Computed values

## Te2Se (C2)
GGA-PBEsol results
volume: 29 A^3/atom

## hexagonal SrLa (P-6m2)
PBE+D3(BJ) results
average DOS within approximately ±0.2 eV of the Fermi level: 1.706 states/eV per atom
mean carrier speed at the Fermi energy: 2.128 10⁵ m/s

## monoclinic ordered Si0.5Ge0.5 (P21/m), As dopant on a Ge site (next to 3 Ge and 1 Si), -1.2% biaxial strain in the (001) plane (cubic {110}), 1 in 16 substituted
r2SCAN meta-GGA results
remark: doubtful: it includes the strain energy of another functional's geometry
substitution energy E_sub: 0.7 eV

## monoclinic Pt3S2Se4 (Cm)
DFT-LDA results
volume: 18 A^3/atom

## monoclinic CoPdSi2 (P21)
MACE-MPA-0 (machine-learned potential) results
ΔE_f: -0.4 eV/atom

## (110)-oriented rock salt CaSe surface (Fm-3m), t_film = 6.2 Å
GGA-PBEsol results
surface energy per unit area: 0.9 J m-2

## InAlN2 (I-42d), (110) surface, 6.6 Å film
PW91 results
VBM depth below vacuum: 5.3 eV

## orthorhombic Pt3PdSi2 (C222)
GGA-PBE results
lattice constant a: 5.617 Å
cell parameter along the b axis: 5.991 Å
c-axis lattice parameter: 5.607 Å

## trigonal Ti4Al2CN (P-3m1), Ga dopant on an Al site, 1 of 8 replaced
MACE-MPA-0 (machine-learned potential) results
substitution energy E_sub: -0.2 eV

## SnHfO4 (Cmmm), (100) surface, 13.5 Å film
HSE06@PBE results
conduction band minimum below the vacuum level: 5.5 eV

## monoclinic Mg2GeSiN4 (P21), Fe dopant on a Si site, 1 of 4 replaced
r2SCAN+rVV10 results
remark: doubtful: it includes the strain energy of another functional's geometry
substitution energy E_sub: 4.9 eV

## (100)-oriented tetragonal SrAl4 surface (I4/mmm), t_film = 8.8 Å
GGA-PBEsol results
average DOS within approximately ±0.2 eV of the Fermi level: 0.431 states/eV per atom

## rhombohedral Mg2CdZn2S5 (R3m)
GGA-PBE results
remark: doubtful: it includes the strain energy of another functional's geometry
ΔE_f: -1.0 eV/atom

## pyrite-type SnO2 (Pa-3), (001) surface, 5.1 Å film
RPBE results
remark: doubtful: it includes the strain energy of another functional's geometry
surface energy per unit area: 1.1 J m-2

## monoclinic ordered GeS0.5Se0.5 (P21/m), 2D slab, 1L
DFT-LDA results
VBM depth below vacuum: 4.5 eV
observed: GeS0.5Se0.5 (alloy, Pnma): ionisation energy 5.6 eV (XPS)

## baddeleyite (ZrO2), (010) face, t_film = 10.4 Å
r2SCAN+rVV10 results
computed minimum vertical band gap: 2.426 eV
observed: bulk ZrO2 (monoclinic, P21/c): smallest direct gap 5.3 eV (electron energy loss spectroscopy)

## (110)-oriented InP surface, t_film = 12.5 Å
r2SCAN meta-GGA results
computed minimum vertical band gap: 1.512 eV
observed: bulk InP (zinc blende, F-43m): band gap 1.34 eV (300 K)

## monoclinic YLuGe2O7 (C2)
r2SCAN meta-GGA results
volume: 14 A^3/atom

## monoclinic Y3Ga2InN6 (Cm)
GGA-PBEsol results
volume: 13 A^3/atom

## (100)-oriented tetragonal Sr2ZrTiO6 surface (I4/m), t_film = 11.2 Å
GGA-PBEsol results
conduction band minimum below the vacuum level: 3.2 eV

## cubic Mn (Fm-3m)
MEAM (force field) results
volume: 13 A^3/atom
observed: Mn (I-43m): volume 12.21 Å³/atom (298 K, diffraction)

## triclinic Pb4S2SeTe (P-1), neutral antisite S on the Se sublattice, 32-atom supercell
HSE06@PBE results
computed widest gap in the density of states around E_F: 0.805 eV
computed HOMO-LUMO energy gap ΔE_HL: 0.805 eV

## hexagonal TiNbAlC (P-6m2), Sn dopant on an Al site (next to 6 Al and 6 Nb), 1 of 8 replaced
GGA-PBEsol results
average DOS within approximately ±0.4 eV of the Fermi level: 0.378 states/eV per atom

## rhombohedral ordered InTe0.5Se0.5 (R3m), 2D slab, 2 layers thick
PBE+D3(BJ) results
computed energy band gap: 0.8 eV